Computed values

When Ca₂BiSbO₆ [#12] is calculated with SevenNet-0+D3(BJ) (machine-learned potential), the bulk modulus is 128 GPa.
We ran PET-OMat-S (machine-learned potential) on NiPt₃Cu₈ [#164] and found that its bulk modulus is 169 GPa.
We ran r²SCAN on SrAg₂Zn₂ [#139] and found that its bulk modulus is 58 GPa.
We ran PET-OMAD-S (machine-learned potential) on ordered Mg₀.₇₅Zn₀.₂₅Se₀.₅Te₀.₅ [#38] and found that its bulk modulus is 42 GPa.
When Mg2FeH6 (Fm-3m) is measured, the bulk modulus is 75.4 GPa (powder, high-pressure synchrotron X-ray diffraction). We ran GGA-PBEsol on Mg₂FeH₆ (magnesium iron hydride) [#225] and found that its bulk modulus is 85 GPa.
When TaNb2S6H3 [Cm] is calculated with rVV10, the bulk modulus is 59 GPa.
When NbMoSSe₃ [#156] is calculated with HSE06+D3(BJ), the bulk modulus is 66 GPa.
When ordered Cd₀.₅Zn₀.₅S₀.₇₅Se₀.₂₅ [#38] is calculated with PET-OMAD-S (machine-learned potential), the bulk modulus is 65 GPa.
When Ta₂Mn₂Ir₃Rh [#69] is calculated with PET-OMat-S (machine-learned potential), the bulk modulus is 208 GPa.
When ScAgHfS₄ [#74] is calculated with PET-OMAD-S (machine-learned potential), the bulk modulus is 77 GPa.
When ordered TiW₀.₅Mo₀.₅C₂ [#10] is calculated with GGA-PBEsol, the bulk modulus is 323 GPa.
We ran PET-OMat-S (machine-learned potential) on Sr3CaAg6In2 [Pm] and found that its bulk modulus is 39 GPa.
When K₂PtCl₄ (potassium tetrachloroplatinate) [#123] is calculated with PET-OMAD-S (machine-learned potential), the bulk modulus is 14 GPa.
When ordered YCuGe₀.₅Sn₀.₅ [#187] is calculated with GGA-PBEsol, the bulk modulus is 90 GPa.
We ran MACE-MPA-0 (machine-learned potential) on CuAlSnS4 [I-4] and found that its bulk modulus is 38 GPa.
When YScAu₄ [#12] is calculated with PET-OMat-S (machine-learned potential), the bulk modulus is 106 GPa.
We ran GGA-PBEsol on Ir₃Ga₂B [#25] and found that its bulk modulus is 254 GPa.
We ran PET-OMat-S (machine-learned potential) on CaPd2Sn [P4/mmm] and found that its bulk modulus is 81 GPa.
When Na₃La₃S₃Te₂Se [#8] is calculated with SevenNet-0 (machine-learned potential), the bulk modulus is 30 GPa.
We ran GGA-PBEsol on MgGa₂SnO₆ [#146] and found that its bulk modulus is 182 GPa.
We ran GGA-PBEsol on CmPd₂ [#227] (remark: not the ground state) and found that its bulk modulus is 137 GPa.
When Mg2SrO3 [P-3m1] is calculated with r²SCAN, the bulk modulus is 131 GPa.
We ran Stillinger-Weber (force field) on Cd5ZnSe2S2Te2 [Cm] and found that its bulk modulus is 55 GPa.
We ran GGA-PBEsol on CoNi₂AgAl₄ [#123] and found that its bulk modulus is 159 GPa.
We ran MACE-MPA-0+D3(BJ) (machine-learned potential) on La₂SSeH₂ [#164] and found that its bulk modulus is 80 GPa.
We ran HSE on ZrPdAuSn [#216] and found that its bulk modulus is 143 GPa.
When Na₃Sr₃P₂Sb [#189] is calculated with PET-OMat-S (machine-learned potential), the bulk modulus is 34 GPa.
We ran rVV10 on As2OSeS [P1] and found that its bulk modulus is 20 GPa.
When ordered In₀.₂₅Ga₀.₅Al₀.₂₅P₀.₇₅Sb₀.₂₅ [#8] is calculated with GGA-PBEsol, the bulk modulus is 70 GPa.
We ran GGA-PBEsol on Nb6PdAu [Pm-3] and found that its bulk modulus is 202 GPa.
When AgIn₅ [#123] is calculated with GGA-PBEsol, the bulk modulus is 50 GPa.
We ran PET-OMAD-S (machine-learned potential) on La2LiZnSi2 [P-6m2] and found that its bulk modulus is 65 GPa.